Formula; Symmetry; Case; experiment; Theory; Result
Cd3AgLuSe5; P3m1; temperature: 300, bands: hse06, carriers: electrons, doping: 19; -; phonons at Γ and the response to a field (r²SCAN+rVV10); "static permittivity, as AMSET was given it 11.9; polar phonon's effective energy 22 meV"
WO3; R3c; -; WO3 (yellow, P21/c): formation enthalpy -200.8 kcal/mol, or -2.177 eV/atom (298 K); DFT (r2SCAN); energy of formation -2.3 eV per atom
delafossite copper indium oxide; -; -; -; DD-r²SCANH with spin-orbit coupling; calculated band gap 2.2 eV
Cu2AgPSe3S; Pmn2_1; -; -; DFT (r2SCAN); volume 21 Å³ per atom
Cu3K3P2; R-3m; -; -; HSE06 with spin-orbit coupling; "band gap with spin-orbit coupling in HSE06 2.08 eV; spin splitting at the valence edge in HSE06 0.000 meV; Rashba coefficient of the valence edge in HSE06 0.00 eV Å; spin splitting at the conduction edge in HSE06 0.000 meV; Rashba coefficient of the conduction edge in HSE06 0.00 eV Å; valley splitting of the valence edge in HSE06 0.000 meV"
strontium squarate (SrC4O4); P4/m; -; -; r²SCAN+rVV10; calculated least direct gap 2.38 eV
CsVF6; R-3; -; -; DFT (r2SCAN); "highest vibration at Γ, without the longitudinal shift 666 cm⁻¹; strongest Raman line between 120 and 400 cm⁻¹ 326 cm⁻¹; scattering efficiency of the strongest Raman line between 120 and 400 cm⁻¹ 51.7 10⁻⁹ per cm and steradian; scattering efficiency of all the Raman lines between 120 and 400 cm⁻¹, longitudinal ones aside 82.0 10⁻⁹ per cm and steradian; share of the strongest Raman line between 120 and 400 cm⁻¹ in the spectrum's area 21 %"
Y2CaTe7; Cmmm; -; -; r²SCAN+rVV10; volume 31 Å³ per atom
GaCoIr2; Fm-3m; -; -; DFT (r2SCAN); energy of formation -0.2 eV per atom
Zn4PtO5; P42/mmc; temperature: 300; -; Boltzmann equation in PET-MAD, on a structure that the potential relaxed and DFT didn't; "mean lattice thermal conductivity at 300 K by the Boltzmann equation in a learned potential 24.85 W/(m K); lattice thermal conductivity in its best direction at 300 K by the Boltzmann equation in a learned potential 28.49 W/(m K); lattice thermal conductivity in its worst direction at 300 K by the Boltzmann equation in a learned potential 17.57 W/(m K); ratio of the best direction's lattice thermal conductivity to the worst's at 300 K by the Boltzmann equation in a learned potential 1.62; mean lattice thermal conductivity with one isotope of each element at 300 K by the Boltzmann equation in a learned potential 26.67 W/(m K); mean width of the phonons, as a share of their frequency, at 300 K by the Boltzmann equation in a learned potential 0.6 %"
IrOsFe2; Fm-3m; -; -; DFT (r2SCAN); volume 13 Å³ per atom
barium disilicide (BaSi2); P6/mmm; compare: structure; "volume 26.87 Å³/atom (diffraction); BaSi2 (Pnma): formation enthalpy -36.6 kcal/mol (298 K)"; DFT (PBEsol); "volume in PBEsol 24.25 Å³ per atom; formation energy in PBEsol -0.417 eV per atom"
TlKCl2; P4/nmm; -; -; optB86b-vdW; volume 32 Å³ per atom
lithium peroxide (Li2O2); P-62m; gap: G0W0; -; the Bethe-Salpeter equation (on r²SCAN's bands); "binding energy of the lowest singlet exciton by the Bethe-Salpeter equation 2.693 eV; separation of the lowest singlet from the first that isn't dark 0.000 meV; height of the lowest singlet exciton above the lowest triplet 1124.0 meV"
SnBiCsSe3; P3m1; -; -; r²SCAN+rVV10; "lowest optical vibration at Γ 39 cm⁻¹; highest vibration at Γ, with the longitudinal shift 178 cm⁻¹"
LiCaLaSe3; Cmcm; -; -; r²SCAN+rVV10; volume 26 Å³ per atom
CdBiO2I; Cmcm; -; -; r²SCAN+rVV10; "lowest optical vibration at Γ -19 cm⁻¹; highest vibration at Γ, with the longitudinal shift 575 cm⁻¹"
TcYSi; P4/nmm; -; -; DFT (PBEsol); energy of formation -0.6 eV per atom
Li7Pd2; P-3m1; -; -; phonons alone in PBEsol, at 300 K; mean free path of electrons at 300 K 11.3 nm
NiAl2O4; Imma; -; -; r²SCAN+U; net moment 0.0 μB per atom
lead(II) oxide (PbO); P2_13; -; "PbO (litharge, tetragonal, P4/nmm): density 9.14 g/cm³ (specific gravity); PbO (phase not stated): cohesive energy 662 kJ/mol (heats of formation)"; r²SCAN+rVV10; "density 9.76 g/cm³; energy above competing phases 52 meV/atom; cohesive energy 4.19 eV/atom"
Sb2O5C; Cc; -; -; r²SCAN+rVV10; calculated band gap 3.9 eV
TaZrCN; P4/mmm; -; -; DFT (r2SCAN); "density 10.62 g/cm³; cohesive energy 7.62 eV/atom; states at Fermi level 0.32 per eV per atom"
PaGe; Fm-3m; -; -; DFT (PBEsol); "phonon-limited resistivity at 300 K along the best direction 14.67 μΩ cm; ratio of the highest to the lowest resistivity by direction 1.00; phonon-limited resistivity at 77 K by Ziman's formula 2.57 μΩ cm; rise of the phonon-limited resistivity with temperature at 300 K 0.35 % per K; Drude lifetime of the electrons at 300 K 29.6 fs; plasma energy in PBEsol 3.36 eV"
TaCaN2; R-3m; -; -; PBEsol, fully quasi-harmonic; mean linear thermal expansion at 300 K in the full quasi-harmonic approximation by PBEsol 9.1 10⁻⁶/K
Sc2Pt; Pnma; -; -; r²SCAN, from the optical spectrum; plasma energy of the free electrons 2.18 eV
Sr8H8I5Br3; P4mm; -; -; r²SCAN+rVV10; volume 24 Å³ per atom
CdMnNaGe2; P2_1/m; -; -; DFT (r2SCAN); calculated band gap 0.0 eV
KNa(IO3)2; R3; -; -; at 0 K, r²SCAN; "largest clamped Pockels coefficient r 12.34 pm/V; largest clamped n³r 69.2 pm/V; clamped n³r over the permittivity along the field in the best direction 9.15 pm/V"
K2YInCl6; Fm-3m; -; -; the Bethe-Salpeter equation (on r²SCAN's bands); "binding energy of the lowest singlet exciton by the Bethe-Salpeter equation 0.675 eV; height of the first bright exciton above the lowest singlet 0.000 meV; height of the lowest singlet exciton above the lowest triplet 715.5 meV"
scandium chloride (ScCl3); Immm; -; -; r²SCAN, of the electrons alone, at long wavelengths; "refractive index 1.837; birefringence 0.220"
InSn2Cl5; P21/c; -; -; DFT (r2SCAN); "change of the mean refractive index with pressure 142.97 10⁻³ per GPa; largest stress-optic coefficient 56.1 per TPa; largest acousto-optic figure of merit for longitudinal sound 455.07 10⁻¹⁵ s³/kg; largest Brillouin figure n⁷p²/ρv 2624.1 10⁻⁹ m² s/kg"